Q: What does PBE+U give for InMnVO6 (P42nm)?
A: The lattice parameter a is 4.664 Å and the c is 9.092 Å.

Q: What does PBE give for monoclinic Ge₃SiO₈ (P2/m, #10) (uniaxial strain ε = +0.8% along [001])?
A: The lattice parameter a is 4.403 Å, the cell length b is 2.850 Å, the c is 8.931 Å, the density is 5.541 g cm⁻³, the ⟨dNN⟩ is 1.855 Å and the shortest Ge–neighbor distance in the first coordination shell is 1.874 Å.

Task: estimate the rev-vdW-DF2 result for VReSe4 (P-6m2).
Answer: lattice parameter a 3.337 Å, c 12.35 Å, density 7.713 g cm⁻³ and ⟨dNN⟩ 2.508 Å

Task: estimate the PBEsol result for orthorhombic CdHg₃S₃Te (Pmm2, #25).
Answer: lattice parameter a 3.921 Å, cell length b 5.646 Å, c 7.992 Å, density 8.805 g cm⁻³ and ⟨dNN⟩ 2.717 Å

Q: What does PBEsol give for monoclinic Sc₄InN₅ (C2/m, #12) (uniaxial strain ε = -2% along [100])?
A: The lattice parameter a is 10.32 Å, the cell length b is 3.203 Å, the c is 7.780 Å, the density is 5.366 g cm⁻³, the ⟨dNN⟩ is 2.199 Å and the shortest Sc–neighbor distance in the first coordination shell is 2.180 Å.

Task: estimate the r2SCAN result for tetragonal Hf₈N₅ (P-4m2, #115) (uniaxial strain ε = +2.4% along [001]).
Answer: lattice parameter a 4.462 Å, c 9.357 Å, density 13.35 g cm⁻³, ⟨dNN⟩ 2.217 Å, shortest Hf–neighbor distance in the first coordination shell 2.182 Å and maximum first-shell Hf–neighbour separation r_max 2.409 Å

Q: What does PBEsol give for monoclinic Ni₅Ge₃ (C2/c, #15) (-3% isotropic strain within the (100) plane)?
A: The lattice parameter a is 10.86 Å, the cell length b is 6.459 Å, the c is 6.099 Å, the density is 9.101 g cm⁻³, the ⟨dNN⟩ is 2.324 Å and the shortest Ge–neighbor distance in the first coordination shell is 2.285 Å.

Task: estimate the r2SCAN result for InGaPAs (R3m).
Answer: lattice parameter a 4.092 Å, c 20.06 Å, density 4.973 g cm⁻³ and ⟨dNN⟩ 2.433 Å

Q: What does PBE give for orthorhombic LaNiAuTl₄ (Pnma, #62)?
A: The lattice parameter a is 19.54 Å, the cell length b is 4.713 Å and the c is 7.400 Å.

Task: estimate the PBEsol result for rhombohedral Cs₂LiScCl₆ (R-3m, #166).
Answer: lattice parameter a 7.211 Å, c 35.59 Å, density 3.298 g cm⁻³ and ⟨dNN⟩ 2.705 Å
Experiment gives Cs2LiScCl6 (R-3m) a = 7.296, c = 35.989 Å (diffraction).

Task: estimate the PBEsol result for monoclinic BaSrSb₄O₁₂ (P2/m, #10) (uniaxial strain ε = +2.25% along [100]).
Answer: lattice parameter a 5.443 Å, cell length b 9.134 Å, c 5.558 Å, density 5.432 g cm⁻³, ⟨dNN⟩ 2.077 Å and shortest Sb–neighbor distance in the first coordination shell 1.998 Å

Q: What does PBE give for CuAu-ordered Ga₂AsP (+1% isotropic strain within the (001) plane)?
A: The lattice parameter a is 4.016 Å, the c is 5.577 Å, the density is 4.529 g cm⁻³, the ⟨dNN⟩ is 2.430 Å, the shortest As–neighbor distance in the first coordination shell is 2.474 Å and the maximum first-shell As–neighbour separation r_max is 2.474 Å.

Task: estimate the LDA result for thenardite (Na2SO4) (Fddd).
Answer: lattice parameter a 5.763 Å, cell length b 9.553 Å, c 12.09 Å, density 2.836 g cm⁻³, ⟨dNN⟩ 1.710 Å and shortest Na–neighbor distance in the first coordination shell 2.275 Å
In the lab, Na2SO4 (Fddd) shows a = 5.86 Å (oF56, on the paper's own axes) and a density of 2.7 g/cm³ (thenardite, specific gravity).

Q: What does PBE give for hexagonal ScBiO₃ (P6₃/mmc, #194) (at 9 gigapascals)?
A: The lattice parameter a is 3.665 Å, the c is 12.53 Å, the density is 6.880 g cm⁻³, the ⟨dNN⟩ is 2.208 Å and the mean Bi-site bond distance (CN = 5) is 2.194 Å.

Task: estimate the PBE+U result for monoclinic Ba₂SrCr₆O₁₅ (C2, #5).
Answer: lattice parameter a 16.78 Å, cell length b 3.875 Å, c 9.498 Å and β (conventional cell) 102.3 degrees

Task: estimate the PBE+D3(BJ) result for trigonal VSnSe₂S₂ (P3m1, #156).
Answer: lattice parameter a 3.555 Å, c 11.55 Å, density 5.146 g cm⁻³, ⟨dNN⟩ 2.519 Å, shortest V–neighbor distance in the first coordination shell 2.395 Å and maximum first-shell V–neighbour separation r_max 2.564 Å

Q: What does PBE give for orthorhombic Na₂LiAg₂F₅ (Imm2, #44) (at 9 gigapascals)?
A: The lattice parameter a is 3.032 Å, the cell length b is 4.630 Å, the c is 16.80 Å, the density is 5.119 g cm⁻³, the ⟨dNN⟩ is 2.179 Å and the shortest F–neighbor distance in the first coordination shell is 1.946 Å.

Task: estimate the PBE result for tetragonal Ca₅Ni₂Zn (I4/mcm, #140).
Answer: lattice parameter a 7.613 Å and c 14.62 Å

Task: estimate the PBEsol result for Mg3BiPAs2 (P-6m2) (at 0.5 GPa).
Answer: lattice parameter a 4.626 Å, c 10.88 Å, density 3.811 g cm⁻³, ⟨dNN⟩ 2.567 Å, shortest P–neighbor distance in the first coordination shell 2.647 Å and maximum first-shell P–neighbour separation r_max 2.671 Å

Q: What does PBEsol give for orthorhombic TiNbRu₄IrAl₃ (Amm2, #38)?
A: The lattice parameter a is 3.061 Å, the cell length b is 4.296 Å, the c is 21.24 Å, the density is 9.730 g cm⁻³ and the ⟨dNN⟩ is 2.558 Å.

Task: estimate the PBE result for rhombohedral VAl₃O₆ (R3, #146).
Answer: lattice parameter a 4.888 Å, c 13.30 Å, density 4.125 g cm⁻³, ⟨dNN⟩ 1.887 Å, shortest O–neighbor distance in the first coordination shell 1.859 Å and maximum first-shell O–neighbour separation r_max 2.077 Å

Task: estimate the PBEsol result for In3Ga (Fm-3m).
Answer: lattice parameter a 7.256 Å, density 7.202 g cm⁻³ and ⟨dNN⟩ 3.142 Å

Q: What does r2SCAN give for tetragonal Ba₂PbSnO₆ (P4/mmm, #123) (uniaxial strain ε = +1% along [110])?
A: The lattice parameter a is 5.986 Å, the c is 4.206 Å, the density is 7.676 g cm⁻³, the ⟨dNN⟩ is 2.256 Å, the shortest Sn–neighbor distance in the first coordination shell is 2.052 Å and the maximum first-shell Sn–neighbour separation r_max is 2.103 Å.

Q: What does PBEsol give for tetragonal Sr₃ZrHf₂O₉ (P4/mmm, #123) (+1.5% isotropic strain within the (001) plane)?
A: The lattice parameter a is 4.175 Å, the c is 12.27 Å, the density is 6.638 g cm⁻³, the ⟨dNN⟩ is 2.236 Å, the shortest O–neighbor distance in the first coordination shell is 2.040 Å and the maximum first-shell O–neighbour separation r_max is 2.088 Å.

Task: estimate the PBE result for trigonal GaAl₂NAs₂ (P3m1, #156).
Answer: lattice parameter a 3.747 Å, c 9.374 Å, density 4.188 g cm⁻³ and ⟨dNN⟩ 2.221 Å

Q: What does PBEsol give for HfTa4NbC6 (P3m1) (+1.2% uniaxial strain along [11-20])?
A: The lattice parameter a is 3.163 Å, the c is 15.44 Å, the density is 13.16 g cm⁻³, the ⟨dNN⟩ is 2.223 Å, the shortest Hf–neighbor distance in the first coordination shell is 2.266 Å and the maximum first-shell Hf–neighbour separation r_max is 2.289 Å.

Q: What does PBEsol give for KTi2CP (P4mm)?
A: The lattice parameter a is 4.030 Å, the c is 6.620 Å, the density is 2.747 g cm⁻³ and the ⟨dNN⟩ is 2.310 Å.

Q: What does r2SCAN give for monoclinic Ba₂SrTi₃O₉ (Cm, #8) (+0.5% isotropic strain within the (001) plane)?
A: The lattice parameter a is 9.827 Å, the cell length b is 5.655 Å, the c is 6.880 Å, the density is 5.645 g cm⁻³, the ⟨dNN⟩ is 2.064 Å and the shortest Sr–neighbor distance in the first coordination shell is 2.701 Å.

Task: estimate the PBE+U result for hexagonal Gd₂Fe₁₂P₇ (P-6, #174).
Answer: lattice parameter a 8.984 Å and c 3.657 Å

Q: What does PBEsol give for GeSi2O6 (C222)?
A: The lattice parameter a is 5.143 Å, the cell length b is 9.045 Å, the c is 5.667 Å, the density is 2.832 g cm⁻³, the ⟨dNN⟩ is 1.630 Å and the shortest O–neighbor distance in the first coordination shell is 1.615 Å.

Task: estimate the PBE result for rhombohedral HgZnSeTe (R3m, #160).
Answer: lattice parameter a 4.377 Å, c 21.74 Å, density 6.525 g cm⁻³ and ⟨dNN⟩ 2.645 Å

Task: estimate the PBE+D3(BJ) result for hexagonal AlB₂As₃ (P-6m2, #187) (at 6 gigapascals).
Answer: lattice parameter a 3.333 Å, c 19.84 Å, density 4.755 g cm⁻³, ⟨dNN⟩ 2.065 Å, shortest B–neighbor distance in the first coordination shell 1.924 Å and maximum first-shell B–neighbour separation r_max 2.093 Å